DFT results

When S1 Zr1 (space group No. 216) is calculated with DFT-r2SCAN, the formation energy is -1.2 eV per atom. When C10H10Cl2HgN6O2 (space group No. 2) (under 0.5 GPa pressure) is calculated with PET-OMAD-S+D3(BJ) (machine-learned potential), the volume is 10 Å³ per atom. In the lab, C10H10Cl2HgN6O2 (P-1) at ambient pressure shows a volume of 11.54 Å³/atom (298 K, diffraction). When Fe2 Ni7 (space group No. 189) (biaxially strained by -1.2% in the (10-10) plane) is calculated with DFT-r2SCAN, the volume is 11 Å³ per atom. When Li10 P2 Se12 Si1 (space group No. 105) (under uniaxial strain of -1% in the [100] direction) is calculated with DFT-HSE06, the lattice constant c is 13.29 Å, the density is 3.286 g/cm³, the mean distance to the nearest neighbour is 2.351 Å, the shortest distance from P to its first shell of neighbours is 2.188 Å, the longest distance from P to its first shell of neighbours is 2.217 Å and the mean transverse strain is 0.326 %. We ran r2SCAN+D4 on C22H14 (space group P-1) and found that its volume is 9 Å³ per atom. In the lab, it shows a volume of 9.68 Å³/atom (293 K, diffraction). We ran r2SCAN+rVV10 on Pb3Nb2SnO9 (space group P-3m1) and found that its density of states within about 0.4 eV of the Fermi level is 0.348 states/eV per atom. When Ga2 Mg1 Pd5 (space group No. 139) is calculated with PET-MAD-S 1.6 (machine-learned potential), the bulk modulus is 131 GPa. We ran MACE-MPA-0 (machine-learned potential) on Bi1 Ga1 O2 (space group No. 12) and found that its formation energy is -1.4 eV per atom.